Calculated properties

At the MACE-MPA-0 (machine-learned potential) level, IrRhNi2Al4 (11-20) (R-3m, no. 166) (10.4-Å-thick slab) shows a surface energy σ of 1.50 J/m². According to r²SCAN, the (110) surface of CaAg2TeSe4 (Imma) (8.5 Å film) has a surface energy σ of 0.27 J/m². At the r²SCAN level, the Hf_Zr defect in Mg2ZrRh4Ge (P4/mmm, no. 123) (1 out of 4) shows a substitution energy E_sub of -0.29 eV. According to r²SCAN, the (001) surface of AuIn (Cmcm) (10.7 Å film) has an average nearest-neighbour interatomic distance of 2.807 angstrom, a z_max − z_min of the slab's atomic positions of 8.621 angstrom and a smallest interatomic separation of 2.782 angstrom. At the r²SCAN level, Li2PbGeS2Se2 (P2, no. 3) shows a ΔH_f of -0.91 eV/atom. At the SCAN0 level, the Rh_Ti defect in dibarium titanate (Ba2TiO4) (P2_1/c, no. 14) (1 out of 4) shows a theoretical E_LUMO − E_HOMO of 3.158 eV, a total spin magnetic moment of the cell of 1 μB and a largest single-site spin moment (m_max) of 0.591 μB. According to HSE, hafnium trisulphide (HfS3) (P2_1/m, no. 11) has a theoretical widest DOS gap near the Fermi level E_F of 1.967 eV and a theoretical E_LUMO − E_HOMO of 1.967 eV. In experiments on it, the optical gap is 2.8 eV (ZrSe3 type, optical absorption). According to GGA-PBEsol, Fe5Si (P2/m, no. 10) has a unit-cell parameter a of 3.875 angstrom, a b of 2.803 angstrom, a c of 6.159 angstrom, a volumetric mass density of 8.037 g/cm³, an average nearest-neighbour interatomic distance of 2.391 angstrom and an average distance between Si and its 14 nearest neighbours of 2.552 angstrom. At the evGW0@r2SCAN level, MgCd2ZnTe4 (Cm, no. 8) shows a theoretical electronic band gap of 2.35 eV. According to BEEF-vdW, a neutral In-on-Sb antisite (site 1 of 2) in In5As2Sb3 (Cm) (30-atom cell, from the pure elements) (remark: doubtful: it includes the strain energy of another functional's geometry) has a formation energy of 1.43 eV. According to HSE, the (001) surface of TlMnCl3 (Pnma) (14.4 Å film) has a largest single-site spin moment (m_max) of 4.594 μB. At the LDA level, the (100) surface of copper iron tin sulphide (Cu2FeSnS4) (I-42m, no. 121) (5.4-Å-thick slab) (remark: not the ground state) shows a work function φ of 5.23 eV. At the HISS level, YFe4As2 (100) (P4_2/mnm, no. 136) (3.6-Å-thick slab) (remark: doubtful) shows a work function φ of 4.27 eV. According to PET-OMat-S (machine-learned potential), the (100) surface of Sc3AsTe (P21/m) (19.2 Å film) has a surface energy σ of 0.73 J/m². At the N12 level, Ga2Al3N5 (R3m, no. 160) shows a theoretical widest DOS gap near the Fermi level E_F of 2.986 eV and a theoretical E_LUMO − E_HOMO of 2.986 eV. When Al0.6Ga0.4N (alloy, wurtzite, P63mc) is measured, the band gap is 4.72 eV (film, 295 K, optical transmission). At the HISS+SOC level, α-sodium monouranate (100) (5.7-Å-thick slab) shows an electron affinity χ of 2.23 eV.